Calculated properties

## Cu3Sb, (100) film, about 9 Å thick, with Li for the outermost Cu
DFT-HSE06 results
remark: doubtful: the step to a band edge, which was taken from another method's bands, may not hold here
theoretical band gap: 0.0 eV

## NiCu (C2/m), (100) surface, 16.2 Å film
vdW-DF-C09 results
theoretical band gap: 0.0 eV

## AlB2-type titanium diboride (#191)
rev-vdW-DF2 results
theoretical band gap: 0.0 eV
measured: band gap 0 eV (a metal, no gap)

## monoclinic VPtSSe<sub>3</sub> (#6), free-standing 2D crystal, 2 ML
PBE+D3(BJ) results
theoretical band gap: 0.0 eV

## monoclinic ordered GaSe<sub>0.25</sub>S<sub>0.75</sub> (#8), free-standing 2D crystal, 2 ML
HSE03 results
theoretical band gap: 2.7 eV

## trigonal InAl<sub>2</sub>P<sub>3</sub> (#156), (11-20)-oriented surface, 4.0 Å thick layer
HSEsol results
theoretical band gap: 2.9 eV

## γ-cuprous iodide
GFN1-xTB (tight binding) results
theoretical band gap: 2.7 eV
measured: band gap 3.1 eV (γ, direct)

## tetragonal cuprous sulfide, (001)-oriented surface, 5.2 Å thick layer
PBEsol+D3(BJ) results
theoretical band gap: 1.2 eV
measured: bulk Cu2S (γ): band gap 1.21 eV (300 K, bulk sample, transmission and reflection)

## α-quartz SiO2 (P3121), (0001) surface, 9.1 Å film
DFT-PBEsol results
theoretical band gap: 3.7 eV
measured: bulk SiO2 (quartz, P3121): band gap 9.0 eV (approximate)

## orthorhombic Cu<sub>2</sub>Zn (#63)
DFT-PBEsol results
theoretical band gap: 0.0 eV

## monoclinic ordered BiSbSe<sub>1.5</sub>Te<sub>1.5</sub> (#8), (010)-oriented surface, 6.3 Å thick layer
DFT-PBE results
theoretical band gap: 0.3 eV

## rhombohedral ordered PbS<sub>0.5</sub>Se<sub>0.5</sub> (#166), (11-20)-oriented surface, 10.6 Å thick layer
DFT-r2SCAN results
theoretical band gap: 0.2 eV
measured: bulk PbS0.5Se0.5 (alloy, Fm-3m): band gap 0.33 eV (300 K)

## zinc-blende ZnS (F-43m)
DFT-PBE results
theoretical band gap: 2.0 eV
measured: band gap 3.8 eV (cubic, single crystal)

## trigonal ordered Ga<sub>0.75</sub>Al<sub>0.25</sub>As (#156), (11-20)-oriented surface, 8.0 Å thick layer
DFT-PBEsol results
theoretical band gap: 1.4 eV
measured: Ga0.75Al0.25As (alloy, F-43m): band gap 1.81 eV (film, 300 K, direct, reflectivity)

## CaPd2Si2 (Fmmm)
DFT-r2SCAN results
theoretical band gap: 0.0 eV

## trigonal magnesium silicon arsenide (#156)
PBEsol+D3(BJ) results
theoretical band gap: 0.0 eV
measured: MgSiAs2 (I-42d): band gap 1.83 eV